Simulation summary

Task: estimate the r²SCAN result for tetragonal Sc2N (I41/amd, No. 141).
Answer: volume 16 Å³/atom

Q: What does r²SCAN give for Sr2Ir2Ga (C2/c)?
A: The volume is 23 Å³/atom.

Task: estimate the r2SCAN+rVV10 result for hexagonal RuY6Sb2 (P-62m, No. 189).
Answer: volume 27 Å³/atom

Task: estimate the r2SCAN+rVV10 result for CeAg3Cl7 (Cm).
Answer: volume 26 Å³/atom

Q: What does r2SCAN+rVV10 give for triclinic C13H15NO2 (P-1, No. 2)?
A: The volume is 8 Å³/atom.

Q: What does r2SCAN+U give for monoclinic RuNiLi4O6 (C2, No. 5)?
A: The volume is 9 Å³/atom.

Q: What does r²SCAN give for TiTaFe2Ir2Al2 (P-4m2)?
A: The volume is 14 Å³/atom.

Q: What does r²SCAN give for orthorhombic CuBaH3 (Cmc21, No. 36)?
A: The volume is 14 Å³/atom.

Task: estimate the r²SCAN result for orthorhombic Cu3Pt2Y (Imm2, No. 44).
Answer: volume 16 Å³/atom

Q: What does r²SCAN give for cubic Rh2CuTe4 (Fd-3m, No. 227)?
A: The volume is 24 Å³/atom.

Task: estimate the r2SCAN+rVV10 result for Tl2HfSnTe4 (P2/m).
Answer: volume 32 Å³/atom

Q: What does r²SCAN give for orthorhombic Mn3La2Ge5 (Ibam, No. 72)?
A: The volume is 20 Å³/atom.

Task: estimate the r2SCAN+rVV10 result for CuBr-IV (P4/nmm).
Answer: volume 21 Å³/atom
In the lab, CuBr (F-43m) shows a volume of 23.03 Å³/atom (diffraction).

Task: estimate the r2SCAN+rVV10 result for monoclinic Al2Rb2Sb3 (C2/m, No. 12).
Answer: volume 34 Å³/atom

Q: What does r²SCAN give for orthorhombic Ga4CaS7 (Pmn21, No. 31)?
A: The volume is 24 Å³/atom.

Q: What does r²SCAN give for tetragonal Pt4NiCa2Ge3 (P-4m2, No. 115)?
A: The volume is 18 Å³/atom.

Task: estimate the r²SCAN result for tetragonal PdRu4Ti5 (P4/mmm, No. 123).
Answer: volume 15 Å³/atom

Q: What does r²SCAN give for Zr4TiIn5 (P4/mmm)?
A: The volume is 21 Å³/atom.

Q: What does r2SCAN+rVV10 give for CsRbSn2Sb2 (P3m1)?
A: The volume is 39 Å³/atom.

Q: What does r²SCAN give for tetragonal InPt6Fe (P4/mmm, No. 123)?
A: The volume is 15 Å³/atom.

Task: estimate the r²SCAN result for Ta6MnFe (I4/mmm).
Answer: volume 16 Å³/atom

Q: What does r²SCAN give for trigonal Sr3OS2 (P-3m1, No. 164)?
A: The volume is 24 Å³/atom.

Task: estimate the r²SCAN result for monoclinic Sn3CuSc3 (C2/m, No. 12).
Answer: volume 22 Å³/atom

Q: What does r²SCAN give for K2Be2AmF8 (R-3m)?
A: The volume is 13 Å³/atom.

Task: estimate the r²SCAN result for Ta2Ni9Ir (P-1).
Answer: volume 12 Å³/atom

Task: estimate the r²SCAN result for hexagonal AlNi3B (P63/mmc, No. 194).
Answer: volume 10 Å³/atom

Task: estimate the r2SCAN+rVV10 result for Na5AuSe12 (P21).
Answer: volume 26 Å³/atom
Experiment gives it a volume of 26.40 Å³/atom (diffraction).

Task: estimate the r2SCAN+U+rVV10 result for trigonal Fe2NiBr6Cl2 (P-3, No. 147).
Answer: volume 30 Å³/atom

Q: What does r²SCAN give for GdAuSe2 (P-421m)?
A: The volume is 25 Å³/atom.

Q: What does r²SCAN give for tetragonal Al3CuSc4 (P4/mmm, No. 123)?
A: The volume is 19 Å³/atom.

Q: What does r²SCAN give for Pd5Si2 (C2/c)?
A: The volume is 15 Å³/atom.

Task: estimate the r2SCAN+U result for rhombohedral SrMnC2O6 (R-3, No. 148).
Answer: volume 12 Å³/atom